DFT results

1. Li2CdSiS2Se2 (C2): mBJ calculated E_g^dir 3.542 eV
2. K2SI3Br3 (Fmm2): PBE0 calculated E_g^dir 2.269 eV, median of the optical transition energies 4.050 eV
3. TiGeO4 (I-4), cell parameters taken from SiGeO4: SCAN0 calculated E_g^dir 7.491 eV
4. wurtzite-stannite copper zinc silicon selenide, +1% biaxial strain parallel to (010): HSE calculated E_g^dir 1.655 eV, strain energy E_s 1.488 meV/atom, average in-plane stress (tensile positive) 1.168 GPa; vs measured: unstrained Cu2ZnSiSe4 (wurtz-stannite, Pmn21): smallest direct gap = 2.35 eV (300 K)
5. gamma-Si3N4 (Fd-3m), -1.5% biaxial strain in the (111) plane: r²SCAN calculated E_g^dir 4.003 eV; vs measured: unstrained Si3N4 (Fd-3m): band gap = 4.85 eV (powder, soft X-ray emission and absorption)
6. gallium niobate (C2/m): HSE calculated E_g^dir 5.547 eV
7. Cs3SO4H (P-43m): MN12-SX calculated E_g^dir 3.323 eV, directional harmonic mean hole mass ⟨1/m_h*⟩⁻¹ 0.664 m0
8. C10H2I2O2S2 (P2_1/c): optB88-vdW calculated E_g^dir 1.015 eV
9. Al2TeS4 (C2/m), under +4.5% shear between [010] and [100]: rev-vdW-DF2 calculated E_g^dir 1.697 eV
10. GeClI (Pnma): GW (G0W0 from PBE) calculated E_g^dir 3.589 eV
11. Ag5PO4F2 (Amm2): B3LYP calculated E_g^dir 2.338 eV
12. LuCuZnAs2 (P3m1): HSEsol calculated E_g^dir 1.228 eV
13. K2SeCl2Br4 (I4/m): r2SCAN0 calculated E_g^dir 3.813 eV
14. CdZn4O5 (Immm), +3% uniaxial deformation along [010]: HSE calculated E_g^dir 1.828 eV
15. BaSr2Ti3O9 (P-3m1): HSE calculated E_g^dir 3.523 eV
16. AlIn5Sb6 (P31m): HSE calculated E_g^dir 0.581 eV